DFT results

Calculations on a slab model of the (110) surface of YSc<sub>2</sub>N<sub>3</sub> (about 9 Å thick ({100} on the underlying cubic axes), with Al for the outermost Y) with r2SCAN+D3(BJ)-ATM yield a calculated band gap of 0.68 eV.
Calculations on the (11-20) surface plane of trigonal CdZn<sub>2</sub>SeTe<sub>2</sub> in P3m1 (6.4 Å film) with hybrid DFT (HSE06) yield a calculated band gap of 2.50 eV.
Calculations on AlInP2 in P-4m2 with GW (G0W0 from PBE) yield a calculated band gap of 2.09 eV. When In0.5Al0.5P (zincblende random alloy, F-43m) is measured, the smallest direct gap is 2.6 eV (film, low-temperature optical absorption).
With PW91, we obtain for the (110) surface of YInN2 in P4/mmm (9.6 Å film) a calculated band gap of 0.00 eV.